We ran r²SCAN on TlBi(PO4)2 in I-4m2 and found that its magnetic moment is 0.00 Bohr magnetons per atom.

When PtSeS in P3m1 is calculated with r2SCAN+D4, the formation enthalpy is -0.44 eV atom⁻¹.

When 900 °C-grown Ge_(1−x)Si_x:Ga (x = 30%, Ga concentration 10^20.35 cm⁻³) is calculated with HSE (25% exact exchange in Si, 33% in Ge), the E_A − E_V is 0.0223 eV.

We ran GGA-PBE on the (0001) surface of CaAuSb in P63/mmc and found that its specific surface energy is 0.59 J/m².

When monoclinic KCuSc2Te4 in P2/m, No. 10 is calculated with r2SCAN+rVV10, the calculated VBM–CBM gap is 0.54 eV.

When tetragonal AlAsO4 in I4_1md, No. 109 is calculated with r2SCAN+rVV10, averaged at 300 K, the average effective mass of holes is 1.42 m0.

When tetragonal Cu2WS4(0 0 1) surface in P-42m, No. 111 is calculated with HSE06, with the vacuum from r2SCAN+rVV10, the HSE06 E_vac − E_VBM at the most stable surface is 6.31 eV and the HSE06 electron affinity is 4.14 eV.

When Cl|Si2Ge4|H with 3×10¹² electrons per cm² is calculated with VASP (PBE, rigid bands), the gate electrode voltage is -0.0358 V and the capacitive effective thickness is 1.90 nm.

We ran r2SCAN+rVV10 on orthorhombic Ba2BeBi2 in Ibam, No. 72 and found that its formation enthalpy is -0.80 eV atom⁻¹.

We ran r²SCAN on the (112) surface of LaRhP in I41md and found that its r2SCAN molecular adsorption energy of CH4 is -0.18 eV and its r²SCAN co-adsorption energy of adjacent CH4 fragments is -0.08 eV.

We ran HSE on chalcopyrite CuGaS2 and found that its calculated VBM–CBM gap is 2.15 eV. Experimentally, CuGaS2 (I-42d) has a band gap of 2.43 eV (chalcopyrite, direct).

When threefold-coordinated oxygen vacancy adjacent to Sc in polar HfO2 at Δμ(O) = −2.6 eV is calculated with VASP (HSE06 single points, Freysoldt) (remark: Fermi level 2 eV below the conduction edge), the ΔE_form is 2.79 eV.

When orthorhombic SrAl2O4 in Pnma, No. 62 is calculated with r²SCAN, the r2SCAN electronic dielectric constant is 3.41.

We ran our DFT code (r2SCAN) on WS2 with a MoS2 content of 20% and niobium doping of 10^20.6 cm⁻³, for a growth temperature of 1000 °C and an anion share of 0.87 (remark: an upper limit) and found that its compensating charge density (log10 of the value in cm⁻³) is 12.

We ran r²SCAN on weberite Sr2Sb2O7 and found that its self-trapping energy of the hole polaron is 0.48 eV and its hole polaron level depth (ε_pol − E_VBM) is 1.53 eV.

We ran r2SCAN+D4 on ZrNF in P21/c and found that its magnetic moment is 0.00 Bohr magnetons per atom.

We ran HSE on monoclinic SrAl2S4 in P2_1, No. 4 and found that its calculated smallest direct gap is 5.13 eV.

When tetragonal Sr2BiGaO6 in I4/m, No. 87 is calculated with r²SCAN, the magnetic moment is 0.00 Bohr magnetons per atom.

When the TaC gate on 1.8 nm HfO2 with a 0.7 nm SiO2 interfacial layer and 3 N in the oxygen plane is calculated with Tsu-Esaki tunnelling with the PBEsol/HSE06 barrier and PBEsol band mass, the common logarithm of the gate leakage current per unit area is -2.92 A/cm².

When tetragonal Rb4ThO4 in P-42_1c, No. 114 is calculated with r²SCAN, the formation enthalpy is -2.10 eV atom⁻¹.

When orthorhombic LaNi4Al(1 0 0) surface in Cmmm, No. 65 (spin-unpolarized) is calculated with r²SCAN, the specific surface energy is 1.70 J/m².

When TlAl4As3S2 in P-4m2 is calculated with r2SCAN+rVV10, the formation enthalpy is -0.73 eV atom⁻¹.

We ran GGA-PBE on HO–Si(CH2)(O)–O–Si–CCH dimers at +0.5% strain and found that its strain and steric energy is 1.41 eV per dimer.

When BiZnO2Cl in P21/m is calculated with r2SCAN+D4, the mass density is 6.57 g/cc.

We ran r²SCAN on hexagonal Lu5Ir3 in P6_3/mcm, No. 193 and found that its magnetic moment is 0.00 Bohr magnetons per atom.

We ran r2SCAN+rVV10 on HoInCl6 in F222 and found that its formation enthalpy is -2.05 eV atom⁻¹.

We ran r²SCAN on cubic Ba2PbHfO6 in Fm-3m, No. 225 and found that its cell volume per atom is 15.1 Å^3/atom.

When NV⁻ in diamond is calculated with our DFT code (PBE, 216 sites), the axial zero-field splitting is 2320 MHz and the anisotropic hyperfine constant b of ¹³C at C1 is 26.3 MHz.

When CsMgCl3 in P63/mmc is calculated with a hybrid's calculation of manganese's light (HSE06 ΔSCF on r2SCAN+U's structure, scaled to measurement), the luminescence energy of divalent manganese is 1.82 eV.

When trigonal SrAlSiH in P3m1, No. 156 is calculated with HSE, the calculated VBM–CBM gap is 1.12 eV. Experiment gives it an optical gap of 0.63 eV (at an unstated temperature, by optical absorption).

We ran r²SCAN on ScCo6P4 in P-6m2 and found that its formation enthalpy is -0.71 eV atom⁻¹.

When tetragonal LaFe2Si2(0 0 1) surface in I4/mmm, No. 139 is calculated with RPBE, the N adsorption energy (RPBE) is 0.00 eV.